First-principles data

With HSE06, we obtain for elpasolite Cs2NaLaF6 a calculated smallest valence-to-conduction band separation at the same k-point of 8.97 eV and a calculated SOC-corrected band gap of 8.71 eV. With HSE06, we obtain for Mo3 O8 Zr1 (P3m1, trigonal) a calculated smallest valence-to-conduction band separation at the same k-point of 2.00 eV. Calculations on O4 Pb1 Zn2 (Cmmm, orthorhombic) with HSE06 yield a calculated smallest valence-to-conduction band separation at the same k-point of 1.46 eV. Calculations on Na2B7C2N4H3 (Pm) with HSE06 yield a calculated smallest valence-to-conduction band separation at the same k-point of 2.67 eV, a theoretical density of 1.92 g cm⁻³ and an energy above the lowest-energy combination of other phases of 42 meV/atom. Calculations on O1 Pb1 (P4/nmm, tetragonal) with HSE06 yield a calculated smallest valence-to-conduction band separation at the same k-point of 2.98 eV. In the lab, O1 Pb1 (P4/nmm) shows a smallest direct gap of 2.84 eV (300 K, optical absorption). Calculations on theta-Al2O3 with r²SCAN yield a calculated smallest valence-to-conduction band separation at the same k-point of 5.85 eV. In the lab, Al2O3 (α, R-3c) shows a band gap of 8.8 eV (300 K). With r2SCANh, we obtain for Mo1 O5 V1 (Pnma, orthorhombic) a calculated smallest valence-to-conduction band separation at the same k-point of 1.61 eV, a theoretical density of 4.08 g cm⁻³ and an energy above the lowest-energy combination of other phases of 52 meV/atom. As measured, Mo1 O5 V1 (P4/n) has a band gap of 1.6 eV (photoacoustic spectroscopy). With HSE06, we obtain for Ag1 Ba2 O3 (Cmcm, orthorhombic) a calculated smallest valence-to-conduction band separation at the same k-point of 2.15 eV. Calculations on AgBO2 (I-42d) with HSE06+D3 yield a calculated smallest valence-to-conduction band separation at the same k-point of 3.39 eV, a calculated SOC-corrected band gap of 2.86 eV, a theoretical density of 6.95 g cm⁻³ and an energy above the lowest-energy combination of other phases of 120 meV/atom. With HSE06, we obtain for Ba3 Si4 Te1 (Pnma, orthorhombic) a calculated smallest valence-to-conduction band separation at the same k-point of 2.06 eV and a calculated SOC-corrected band gap of 1.93 eV. With HSE06, we obtain for BeIn2S4 (Pc) a calculated smallest valence-to-conduction band separation at the same k-point of 2.88 eV. With HSE06, we obtain for H6 Pr4 Se15 Th6 (P-6, hexagonal) (remark: 4f levels left out) a calculated smallest valence-to-conduction band separation at the same k-point of 1.71 eV.